With r2SCAN, we obtain for AlIr3Y2 (space group R-3m) a bulk modulus of 172 GPa.
With r2SCAN+rVV10, we obtain for CuAg3I4 (space group P-43m) a bulk modulus of 35 GPa.
Calculations on Tl2Mo4O13 (space group P63) with r2SCAN+U yield a bulk modulus of 28 GPa.
With LDA, we obtain for LiK2Si4As5Te2 (space group Cmc2_1) a bulk modulus of 34 GPa.
With r2SCAN, we obtain for CuZrHf (space group P4/nmm) a bulk modulus of 121 GPa.
Calculations on AlNb2C MAX phase (space group P6_3/mmc) with r2SCAN yield a bulk modulus of 185 GPa. Experimentally, AlNb2C (P63/mmc) has a bulk modulus of 165 GPa (sound velocities).
With r2SCAN, we obtain for HgGe5Si2As2 (space group I-4m2) a bulk modulus of 69 GPa.
Calculations on YCa2 (space group P-3m1) with r2SCAN yield a bulk modulus of 23 GPa.
With r2SCAN+rVV10, we obtain for CuNOF4 (space group Cc) a bulk modulus of 33 GPa.
Calculations on chalcopyrite AIS (space group I-42d) with r2SCAN+rVV10 yield a bulk modulus of 62 GPa. As measured, AgInS2 (I-42d) has a bulk modulus of 54.1 GPa (chalcopyrite).
Calculations on Pd2CuO3 (space group Cccm) with r2SCAN+U yield a bulk modulus of 176 GPa.
Calculations on Ir2ThBaSi6 (space group P4mm) with r2SCAN yield a bulk modulus of 125 GPa.
Calculations on AlGaSi4As2 (space group P6_3mc) with r2SCAN+rVV10 yield a bulk modulus of 86 GPa.
Calculations on OsAc4CI2 (space group P-3m1) with r2SCAN yield a bulk modulus of 41 GPa.
Calculations on BeCaO2 (space group I-42d) with r2SCAN yield a bulk modulus of 137 GPa.
Calculations on Nb4TiO5 (space group P4/mmm) with r2SCAN yield a bulk modulus of 254 GPa.
Calculations on TaO5As (space group Cmc2_1) with r2SCAN yield a bulk modulus of 62 GPa.
With r2SCAN, we obtain for AuBe5Cu9Si5S20 (space group I-4) a bulk modulus of 93 GPa.
With r2SCAN, we obtain for RuB (space group P63/mmc) a bulk modulus of 312 GPa. Experiment gives RuB (P-6m2) a bulk modulus of 261 GPa (powder).
With r2SCAN, we obtain for BeAs2 (space group C2/c) a bulk modulus of 77 GPa.
Calculations on Mg4P6N12Te (space group P63mc) with r2SCAN yield a bulk modulus of 151 GPa.
Calculations on ZnNa2B6 (space group P4/mmm) with r2SCAN yield a bulk modulus of 85 GPa.
Calculations on SnGa2In2Te4 (space group C2) with r2SCAN+rVV10 yield a bulk modulus of 31 GPa.
Calculations on VTaCu2Ag2Cs2Te8 (space group P1) with r2SCAN+rVV10 yield a bulk modulus of 20 GPa.
With r2SCAN+rVV10, we obtain for CuSmAsO (space group P4/nmm) a bulk modulus of 93 GPa.
Calculations on HgW2Se4 (space group P-3m1) with r2SCAN+rVV10 yield a bulk modulus of 47 GPa.
With r2SCAN, we obtain for NbScCa2O6 (space group P2_1/c) a bulk modulus of 166 GPa.
Calculations on Al6Cu3Co (space group P-3m1) with r2SCAN yield a bulk modulus of 128 GPa.
With r2SCAN+rVV10, we obtain for U2Mo (space group P6/mmm) a bulk modulus of 192 GPa.
With r2SCAN, we obtain for KNa3Li4O8 (space group P-3m1) a bulk modulus of 65 GPa.
With PBEsol, we obtain for Nb6CsS8 (space group P-6) a bulk modulus of 112 GPa.
With r2SCAN, we obtain for Co5Pt (space group R-3m) a bulk modulus of 221 GPa.